Crystal & Symmetry & Method & Result & experimental value \\
\hline
AlB2-type B$_2$Cr & - & r²SCAN+D3 & spin moment per Cr atom 1.85 μB & ordered moment = 0.5 μB (hexagonal C32 (AlB2-type), single crystal, for Cr, neutron scattering) \\
Ca2CuO3 & Immm & HSEsol & spin moment per Cu atom 0.63 μB & ordered moment = 0.09 μB (quasi one-dimensional corner-sharing Cu-O chain structure, single crystal, for Cu, zero-field muon spin relaxation) \\
rock-salt LaN & - & BEEF-vdW & enthalpy of formation -1.29 eV atom⁻¹ & formation enthalpy = -302 kJ/mol (rock salt) \\
fluorite EuF$_2$ & - & r²SCAN+D4 & theoretical smallest direct band-gap energy E$_g$,dir 0.15 eV & - \\